DFT results

PtAl (I41/amd)
functional: WC
density of states within about 0.2 eV of the Fermi level: 0.194 states/eV per atom
mean Fermi velocity: 9.935 10⁵ m/s

CsCl-type TiRu
functional: PBEsol+SOC
density of states within about 0.2 eV of the Fermi level: 0.262 states/eV per atom
mean Fermi velocity: 6.865 10⁵ m/s

Ti2NbVN4 (titanium niobium vanadium nitride) (Cmmm)
functional: PBE
density of states within about 0.2 eV of the Fermi level: 0.509 states/eV per atom

HfZrC2 (hafnium zirconium carbide) (P4/mmm)
functional: PBEsol
density of states within about 0.2 eV of the Fermi level: 0.142 states/eV per atom
Drude plasma energy (mean over directions): 3.257 eV
Drude plasma energy (in the basal plane): 3.256 eV
Drude plasma energy (along c): 3.258 eV
resistivity times mean free path, ρλ (mean over directions): 29.81 10⁻¹⁶ Ω m²
resistivity times mean free path, ρλ (in the basal plane): 30.08 10⁻¹⁶ Ω m²

δ-HfN, -3.6% biaxial strain in the (110) plane, other dimensions held
functional: PBEsol
density of states within about 0.2 eV of the Fermi level: 0.275 states/eV per atom
mean Fermi velocity: 11.49 10⁵ m/s
Drude plasma energy (mean over directions): 9.753 eV
resistivity times mean free path, ρλ (mean over directions): 6.197 10⁻¹⁶ Ω m²
energy relative to the unstrained cell: 67.95 meV/atom
mean in-plane stress, positive in tension: -29.10 GPa
expt.: HfN (Fm-3m): plasma energy 8.01 eV (film, 295 K, Drude-Lorentz fit to published optical spectra)

RhPtNiAl3 (P4mm)
functional: PW91
density of states within about 0.2 eV of the Fermi level: 0.359 states/eV per atom

ZrMoC (zirconium molybdenum carbide) (I41md)
functional: PBEsol
density of states within about 0.2 eV of the Fermi level: 0.577 states/eV per atom
Drude plasma energy (mean over directions): 2.751 eV
Drude plasma energy (in the basal plane): 2.994 eV
Drude plasma energy (along c): 2.184 eV
resistivity times mean free path, ρλ (mean over directions): 17.50 10⁻¹⁶ Ω m²
resistivity times mean free path, ρλ (in the basal plane): 15.44 10⁻¹⁶ Ω m²

polar LiOsO3
functional: r2SCAN
density of states within about 0.2 eV of the Fermi level: 0.528 states/eV per atom

Al, at 5 GPa
functional: r2SCAN
density of states within about 0.2 eV of the Fermi level: 0.339 states/eV per atom
mean Fermi velocity: 15.35 10⁵ m/s
Drude plasma energy (mean over directions): 12.37 eV
resistivity times mean free path, ρλ (mean over directions): 5.393 10⁻¹⁶ Ω m²
expt.: Al (Fm-3m) at ambient pressure: plasma energy 12.5 eV (298 K, intraband Drude strength, optical), product of resistivity and mean free path 7.6 10⁻¹⁶ Ω m² (single crystal, by Fuchs' model, residual resistivity against thickness)

MgAl (Fd-3m)
functional: LDA
density of states within about 0.2 eV of the Fermi level: 0.411 states/eV per atom
mean Fermi velocity: 10.23 10⁵ m/s

A15 V3Sn (Pm-3n)
functional: LAK
density of states within about 0.2 eV of the Fermi level: 1.155 states/eV per atom

Hf2TaNbC4 (hafnium tantalum niobium carbide) (P4/mmm)
functional: r2SCAN
density of states within about 0.2 eV of the Fermi level: 0.258 states/eV per atom
shear modulus (Hill average): 216.5 GPa
Young's modulus (Hill average): 518.0 GPa
elastic constant C11: 563.4 GPa
elastic constant C12: 169.2 GPa
elastic constant C13: 116.7 GPa

MgCu2-type LuAl2
functional: PBE+SOC
density of states within about 0.2 eV of the Fermi level: 0.581 states/eV per atom

ZrGa2-type TiAl2
functional: LDA (VWN)
density of states within about 0.2 eV of the Fermi level: 0.436 states/eV per atom

MgAgAs-type LuAuSn
functional: PBEsol
density of states within about 0.2 eV of the Fermi level: 0.072 states/eV per atom
shear modulus (Hill average): 47.26 GPa
Young's modulus (Hill average): 121.9 GPa
elastic constant C11: 147.9 GPa
elastic constant C12: 70.74 GPa
elastic constant C44: 54.15 GPa

Hf4CN3 (Pm-3m), on the lattice of Ti4CN3
functional: PBE
density of states within about 0.2 eV of the Fermi level: 0.220 states/eV per atom

fluorite-type PtGa2 (Fm-3m)
functional: PBE
density of states within about 0.2 eV of the Fermi level: 0.377 states/eV per atom
mean Fermi velocity: 10.64 10⁵ m/s

hcp Mg, at 1 GPa
functional: LDA
remark: doubtful
density of states within about 0.2 eV of the Fermi level: 0.348 states/eV per atom

Sc2Al (P63/mmc)
functional: r2SCAN
density of states within about 0.2 eV of the Fermi level: 1.151 states/eV per atom

hcp Ag
functional: LDA (VWN)
density of states within about 0.2 eV of the Fermi level: 0.278 states/eV per atom
mean Fermi velocity: 12.93 10⁵ m/s
Drude plasma energy (mean over directions): 9.109 eV
Drude plasma energy (in the basal plane): 9.125 eV
Drude plasma energy (along c): 9.077 eV
resistivity times mean free path, ρλ (mean over directions): 8.211 10⁻¹⁶ Ω m²
expt.: Ag (Fm-3m): plasma energy 9.2 eV (Drude fit with constant interband permittivity), plasma energy 9 eV (approximate, Drude plasma energy), plasma energy 9.2 eV (optical constants)

CsCl-type YZn
functional: PBE
density of states within about 0.2 eV of the Fermi level: 1.134 states/eV per atom
mean Fermi velocity: 2.942 10⁵ m/s

In (I4/mmm), at 4 GPa
functional: PBEsol
density of states within about 0.2 eV of the Fermi level: 0.431 states/eV per atom
mean Fermi velocity: 16.10 10⁵ m/s
shear modulus (Hill average): 7.39 GPa
Young's modulus (Hill average): 21.36 GPa
elastic constant C11: 72.45 GPa
elastic constant C12: 57.44 GPa
expt.: In (A6, I4/mmm) at ambient pressure: shear modulus 3.68 GPa; In (I4/mmm) at ambient pressure: C11 44.5 GPa (single crystal, 293 K), C12 39.5 GPa (single crystal, 293 K); In (face-centered tetragonal, I4/mmm) at ambient pressure: Young's modulus 11 GPa (298 K)

ScRh3B (scandium rhodium boride) (Pm-3m)
functional: LDA
density of states within about 0.2 eV of the Fermi level: 0.611 states/eV per atom

rock-salt ZnTe (Fm-3m)
functional: PW91
density of states within about 0.2 eV of the Fermi level: 0.485 states/eV per atom
mean Fermi velocity: 6.640 10⁵ m/s